First-principles data

When Ta₃CoB₄ [Immm] is calculated with DFT-PBE, the V/N is 11.2 Å³/atom.
We ran DFT (r2SCAN) on Fe₃NiP₄ [Pm] and found that its V/N is 11.5 Å³/atom.
We ran DFT (r2SCAN) on Sc₄Co₇Ge₆ [Im-3m] and found that its V/N is 14.0 Å³/atom.
We ran DFT (r2SCAN) on Rb2IrN2 [P-3m1] and found that its V/N is 25.0 Å³/atom.
Experiment gives NaBF4 (Cmcm) a volume of 12.11 Å³/atom (diffraction). When NaBF4 [I-4] is calculated with DFT (r2SCAN), the V/N is 12.2 Å³/atom.
We ran DFT-PBE on La₃Mg [P4/mmm] and found that its V/N is 34.2 Å³/atom.
When HfTi₂O₂ [Cmmm] is calculated with DFT (r2SCAN), the V/N is 12.1 Å³/atom.
When LiNbN₂ [Pmma] is calculated with DFT (r2SCAN), the V/N is 11.6 Å³/atom.
In the lab, CdP2 (Pna21) shows a volume of 23.07 Å³/atom (diffraction). When CdP2 [Pna21] is calculated with DFT (r2SCAN), the V/N is 23.4 Å³/atom.
We ran DFT (r2SCAN) on GaGe₂As [Pmm2] and found that its V/N is 22.8 Å³/atom.
We ran DFT (r2SCAN) on LaYP₂ [R-3m] and found that its V/N is 25.4 Å³/atom.
When ordered BeSe₀.₅S₀.₅ [Pna2₁] is calculated with hybrid DFT (HSE06), the V/N is 15.6 Å³/atom.